SnHfS2Se2, freestanding sheet / DFT (PBEsol) / mean nearest-neighbour distance 2.564 Å / thickness d from the bottommost to the topmost atom 3.078 Å / lattice constant a 3.660 Å / b-axis length 6.503 Å / mean Hf-site bond distance (CN = 6) 2.609 Å
zincblende SiC / hybrid DFT (HSE06) / theoretical E_g 2.38 eV [measured: band gap = 2.2 eV (3C, bulk)]
cubic CsTlCl3 (Fm-3m, #225), uniaxial ε_[111] = +3%, ε_⊥ = 0 / PBEsol+D3 / directionally averaged hole effective mass (harmonic mean) 0.538 m₀
CaHfAu8Sb4 (C2/m) / rSCAN / theoretical E_g 0.00 eV
K2TeO3 (P-3, #147), (0001)-plane biaxial strain: -4.5% / DFT (PBEsol) / lattice constant a 6.001 Å / lattice parameter c 7.202 Å / density ρ 3.753 g/cm³ / mean nearest-neighbour distance 2.130 Å / shortest center-to-vertex distance in the O coordination polyhedron 1.870 Å / longest O bond length in the first coordination shell 1.870 Å [measured: unstrained K2TeO3 (P-3): a = 6.279, c = 7.069 Å (diffraction)]
MoPt5 (Cm, #8) / DFT (LDA) / shortest center-to-vertex distance in the Mo coordination polyhedron 2.688 Å / longest Mo bond length in the first coordination shell 2.833 Å
B20 RuSi, (001)-plane biaxial strain: -1.5% / DFT (LDA) / mean atomic volume 12.6 A^3/atom
Mg2PI (R3m, #160) / DFT (LDA) / theoretical smallest direct gap 0.959 eV
YAg2 (I4/mmm, #139), strained +2.25% in shear between [110] and [001] / AM05 / N(E) within ~0.2 eV of E_F 0.428 states/eV per atom / Fermi-surface average of v_F 5.573 10⁵ m/s
Ga3Al3As5Sb (P3m1, #156) / DFT (PBE) / mean atomic volume 24.7 A^3/atom
W2MoS6 (P3m1, #156) / r2SCAN+rVV10 / mean atomic volume 18.1 A^3/atom
Mo3WO8 (P2/m), on the lattice of Nb3WO8 / DFT (PBEsol) / N(E) within ~0.4 eV of E_F 0.445 states/eV per atom